Calculated properties

- In6P5As in Pmm2: GFN1-xTB (tight binding) wavenumber of the lowest-lying optical phonon at the Brillouin zone centre (negative if imaginary) 35.07 cm^-1
- tin zinc sulfide (SnZnS<sub>2</sub>) in R3m: rev-vdW-DF2 V/N 24.6 Å^3/atom
- Pb3Sn2S2Se3 in R3m: hybrid DFT (HSE06) V/N 27.4 Å^3/atom
- Li3ClI2 in Imm2, -0.75% biaxial strain in the (001) plane: DFT (r2SCAN) energy difference ΔE with respect to the unstrained lattice 0.170 meV per atom, mean in-plane stress (negative in compression) -0.130 GPa
- molybdenum tin oxide (Mo<sub>6</sub>Sn<sub>2</sub>O) in P-3m1: PBEsol+DMFT maximum PM-phase persistent d-shell moment 0.116 Bohr magnetons, largest instantaneous d-shell magnetic moment 1.757 Bohr magnetons, quasiparticle mass enhancement 1.166
- wurtzite InP in P63mc, -0.75% uniaxial strain along [1-100]: r2SCAN0 V/N 25.2 Å^3/atom; vs observed: unstrained InP (F-43m): volume = 25.03 Å³/atom (diffraction)
- strontium hafnium oxide (SrHfO<sub>3</sub>) in R-3: vdW-DF2 V/N 15.8 Å^3/atom
- lutetium tantalum selenide (LuTaSe<sub>4</sub>) in P2/c: DD-r2SCANH calculated energy gap 1.23 eV
- barium lanthanum tin germanide (BaLaSn<sub>2</sub>Ge<sub>2</sub>) in P-3m1: r2SCAN+D3(BJ) (remark: doubtful: it includes the strain energy of another functional's geometry) formation energy per atom -0.65 eV/atom
- Ba<sub>2</sub>SH<sub>2</sub> in P-3m1, pressure: 4.5 GPa: DFT (r2SCAN) calculated minimum direct energy gap 2.527 eV
- cadmium strontium tungsten oxide (Cd<sub>2</sub>SrWO<sub>6</sub>) in C2/m: SCAN+rVV10 V/N 13.7 Å^3/atom
- Sn<sub>2</sub>GeS<sub>3</sub>Se<sub>3</sub> in P3m1: r2SCAN+D3(BJ) lattice parameter a 3.666 Å, lattice parameter c 18.25 Å, density ρ 5.027 g/cm^3, mean nearest-neighbor separation 2.578 Å